DFT results

Q: What does PBE give for cubic Mn1 Nb3 (Pm-3n, no. 223)?
A: The highest magnetic moment on any atom is 1.79 μ_B, the magnetization is 0.00 T, the magnitude of the spin polarization at the Fermi level is 0.0 % and the min(E<sub>non</sub>-FM) − E<sub>FM</sub> is -35 meV per magnetic atom.

Q: What does r2SCAN give for NbCoB2 (Pnma)?
A: The formation energy is -0.60 eV/atom.

Task: estimate the PBE result for SmMn2SiC (Cmcm).
Answer: shear modulus G 85 GPa and E 213 GPa

Q: What does r²SCAN+U give for NiRuOF7 (C2/m)?
A: The magnetization M is 0.00 μB per atom.

Task: estimate the PBE result for Na2(OH)I (C2/m).
Answer: shear modulus G 3 GPa and E 8 GPa

Task: estimate the r²SCAN+rVV10 result for hexagonal Ba1 N1 Rh1 (P6<sub>3</sub>/mmc, no. 194).
Answer: formation energy -0.57 eV/atom

When FeO (Fm-3m) is measured, the formation enthalpy is -272 kJ/mol (powder, tabulated thermochemical value).
Q: What does r²SCAN+U give for triclinic iron(II) oxide (FeO) (P-1, no. 2)?
A: The formation energy is -1.40 eV/atom.

In the lab, MnF2 (rutile, P42/mnm) shows an ordered moment of 5 μB (for Mn).
Task: estimate the r²SCAN+U result for cubic manganese(II) fluoride (MnF<sub>2</sub>) (Fd-3m, no. 227).
Answer: highest magnetic moment on any atom 4.08 μ_B, magnetization 0.00 T and min(E<sub>non</sub>-FM) − E<sub>FM</sub> -30 meV per magnetic atom

Task: estimate the r²SCAN+U result for FeVO3 (R-3).
Answer: mean atomic volume 10.1 Å^3/atom

Q: What does r²SCAN linear response, mean field give for tetragonal Co1 Se2 Zn1 (I-42d, no. 122) (transition: Néel)?
A: The mean-field T_N from linear-response exchange constants is 393 K.

Q: What does r²SCAN+D4 give for Si(NH3)H2I2 (Pmn21)?
A: The computed bandgap is 3.71 eV.

Task: estimate the r2SCAN result for rhombohedral As1 Co1 Na1 O4 (R-3, no. 148).
Answer: magnetization M 0.43 μB per atom